monoclinic C9H14Cl2OTi in P2_1 was studied in r²SCAN+rVV10, where its V/N equals 9.8 Å3/atom. monoclinic PdCsSe in C2/m was studied in r²SCAN+rVV10, where its V/N equals 31.2 Å3/atom. monoclinic U2YCs3Te6 in C2/m was studied in r²SCAN+rVV10, where its V/N equals 40.6 Å3/atom. Within r2SCAN, tetragonal Rh5Nb4Mg in P4/mmm is found to have a V/N of 15.5 Å3/atom. Within r2SCAN, orthorhombic Sn3Al2Ca3 in Pnma is found to have a V/N of 26.9 Å3/atom. tetragonal Pd9CrSb2 in P4/mmm was studied in r2SCAN, where its V/N equals 15.8 Å3/atom. Sc4Pd2Zn5 in P2/m was studied in r2SCAN, where its V/N equals 17.9 Å3/atom. Experimentally, CoSe (P63/mmc) has a volume of 15.12 Å³/atom (diffraction). orthorhombic CoSe (cobalt monoselenide) in Pmmn was studied in r²SCAN+rVV10, where its V/N equals 19.1 Å3/atom.